Simulation summary

A sheet of NbCr2Se6 was studied in DFT (PBEsol), where its density of states N(E) averaged over approximately EF ± 0.4 eV equals 0.539 states/eV per atom, its near-EF spin polarization equals 36.22 % and its largest atomic spin magnetic moment equals 2.322 μ_B.
double perovskite La₂ZnPtO₆ was studied in DFT (PBEsol) (remark: doubtful), where its average electron effective mass equals 1.32 mₑ.
Within DFT (PBEsol), a Si_P center in ordered AlP₀.₂₅As₀.₇₅ in P4̄m2 (site fraction 1/4) is found to have a calculated widest DOS gap near the Fermi level EF of 1.008 eV and a calculated gap between the highest occupied and lowest unoccupied levels of 0.000 eV.
the (100) Mg₂CdZn₂Se₅ surface in Imm2 (6.2 Å thick film) was studied in HSE06 hybrid DFT, where its nearest-neighbor distance averaged over all atoms equals 2.473 Å, its film thickness (nucleus to nucleus) equals 4.550 Å and its shortest interatomic distance d_min equals 2.388 Å.
Within r2SCAN meta-GGA, a Vac_Cd⁰ center (site 2 of 5) in Cd₅Zn₂S₆Se in R3m (supercell of 42 atoms) is found to have an average outward breathing displacement of the defect's nearest neighbours of -0.140 Å and a max. displacement of host atoms of 0.161 Å.
Within DFT (PBEsol), a Li_Nb⁰ center in Li₅NbO₅ in C2/c (supercell of 44 atoms) is found to have a total spin moment per cell of 4 μ_B and a largest atomic spin magnetic moment of 0.829 μ_B.
Within LDA+U, a Cr_Co center in Cu₂CoSiO₅ in C2/m (site fraction 1/4) is found to have a total spin moment per cell of 19 μ_B and a largest atomic spin magnetic moment of 2.948 μ_B.
Within vdW-DF2, a (100) film of Ta4Mo (about 11 Å thick ({210} on the underlying cubic axes), with Zr for the outermost Ta) is found to have a density of states N(E) averaged over approximately EF ± 0.2 eV of 1.195 states/eV per atom.
Within r2SCAN meta-GGA, Pd substituting for Rh (site 2 of 5) in MoFeRh14 in P4/mmm (1 in 28) (remark: doubtful) is found to have an energy of substitution of -0.04 eV.
A neutral Se vacancy (site 4 of 5) in Ga6Al2Se5S3 in P3m1 (48-atom cell, from the pure elements) was studied in DFT-LDA (remark: doubtful: it includes the strain energy of another functional's geometry), where its E_form equals 2.77 eV.
orthorhombic yttrium indium oxide was studied in HISS, where its calculated bandgap equals 5.22 eV. Measurements on YInO3 (P63cm) find a band gap of 3.8 eV (powder, diffuse reflectance edge).
Within DFT-LDA, IrCuO₄ in I4₁md is found to have a density of states N(E) averaged over approximately EF ± 0.4 eV of 0.589 states/eV per atom.
A neutral Sb vacancy (7-fold site) in La3ZrSb5 in P63/mcm (36-atom cell) was studied in DFT-LDA, where its density of states N(E) averaged over approximately EF ± 0.4 eV equals 0.349 states/eV per atom.
Within HSE06 hybrid DFT, AuAg in P3̄m1 is found to have a density of states N(E) averaged over approximately EF ± 0.2 eV of 0.251 states/eV per atom and a Fermi-surface average of vF of 14.68 10⁵ m/s.
CuGa4 in P3121 was studied in r2SCAN meta-GGA, where its formation energy from the elements equals 0.02 eV per atom.
A neutral S-on-Se antisite (6-fold site) in Cu2HfSSe2 in P-1 (24-atom cell) was studied in HSE06 hybrid DFT, where its calculated widest DOS gap near the Fermi level EF equals 1.514 eV and its calculated gap between the highest occupied and lowest unoccupied levels equals 1.514 eV.